- LaBi2O4Cl [No. 123], (001)-plane biaxial strain: +1%: HISS calculated VBM–CBM gap 2.53 eV; vs measured: unstrained LaBi2O4Cl (P21/c): band gap 2.79 eV (powder, optical absorption edge)
- XeF4 [No. 87]: HSE06+D3 frequency of the lowest Γ-point optical mode (negative values denote imaginary frequencies) 101.3 1/cm